DFT results

With PET-OMat-S (machine-learned potential), we obtain for cubic TiRu2In (space group No. 225) a Hill-averaged shear modulus GH of 65.85 GPa, a Young's modulus (Voigt–Reuss–Hill average) of 176.7 GPa, a C11 of 259.8 GPa, a C12 of 148.9 GPa, a C44 of 73.88 GPa and a Poisson's ratio from the Hill-averaged bulk and shear moduli of 0.342. Calculations on trigonal SrMgZn2Ga2 (space group No. 164) with PET-OMAD-S (machine-learned potential) yield a Hill-averaged shear modulus GH of 28.56 GPa, a Young's modulus (Voigt–Reuss–Hill average) of 71.70 GPa, a C11 of 105.9 GPa, a C12 of 38.22 GPa, a C13 of 21.86 GPa and a C33 of 74.62 GPa. Calculations on trigonal Cd2HgZn3O6 (space group No. 156) with MACE-MPA-0 (machine-learned potential) yield a Hill-averaged shear modulus GH of 23.76 GPa, a Young's modulus (Voigt–Reuss–Hill average) of 66.21 GPa, a C11 of 140.2 GPa, a C12 of 75.89 GPa, a C13 of 79.01 GPa and a C33 of 196.9 GPa. Calculations on GaN (space group Cmc21) with r²SCAN yield a Hill-averaged shear modulus GH of 112.3 GPa, a Young's modulus (Voigt–Reuss–Hill average) of 282.6 GPa, a Poisson's ratio from the Hill-averaged bulk and shear moduli of 0.258, a polycrystalline longitudinal sound velocity of 7.526 km/s, a vt (polycrystal) of 4.298 km/s and a Debye characteristic temperature from elastic data of 631.2 K. When GaN (P63mc) is measured, the shear modulus is 123 GPa (isotropic average of measured elastic constants), the Young's modulus is 308 GPa (single crystal), the Poisson's ratio is 0.23 (biaxial strain, survey of literature data, x-ray lattice strain), the transverse speed of sound is 4.44 km/s (from the single-crystal elastic constants) and the Debye temperature is 600 K (298 K). When GaN (wurtzite, P63mc) is measured, the longitudinal speed of sound is 8 km/s. With GGA-PBEsol, we obtain for cubic FeRu3Si4 (space group No. 229) a Hill-averaged shear modulus GH of 116.9 GPa, a Young's modulus (Voigt–Reuss–Hill average) of 306.5 GPa, a highest zone-center phonon frequency of the computed cell of 361.9 cm⁻¹, an energy of mixing ΔE_mix (reference states: FeSi and RuSi, both in space group Pm-3m) of 46.30 meV per atom, a Poisson's ratio from the Hill-averaged bulk and shear moduli of 0.311 and a polycrystalline longitudinal sound velocity of 7.205 km/s. With PET-MAD-S 1.6 (machine-learned potential), we obtain for orthorhombic Y2Au2Al (space group No. 65) a Hill-averaged shear modulus GH of 36.99 GPa, a Young's modulus (Voigt–Reuss–Hill average) of 95.85 GPa, a Poisson's ratio from the Hill-averaged bulk and shear moduli of 0.296, a polycrystalline longitudinal sound velocity of 3.799 km/s, a vt (polycrystal) of 2.046 km/s and a Debye characteristic temperature from elastic data of 240.9 K. Calculations on monoclinic Na3Au3H4F2 (space group No. 8) with r²SCAN yield a Hill-averaged shear modulus GH of 7.97 GPa, a Young's modulus (Voigt–Reuss–Hill average) of 21.70 GPa, a Poisson's ratio from the Hill-averaged bulk and shear moduli of 0.362, a polycrystalline longitudinal sound velocity of 2.386 km/s and a vt (polycrystal) of 1.110 km/s. Calculations on hexagonal YPd2Al3 (space group No. 191) with PET-OMat-S (machine-learned potential) yield a Hill-averaged shear modulus GH of 58.23 GPa, a Young's modulus (Voigt–Reuss–Hill average) of 149.0 GPa, a C11 of 178.0 GPa, a C12 of 65.87 GPa, a C13 of 79.91 GPa and a C33 of 212.2 GPa.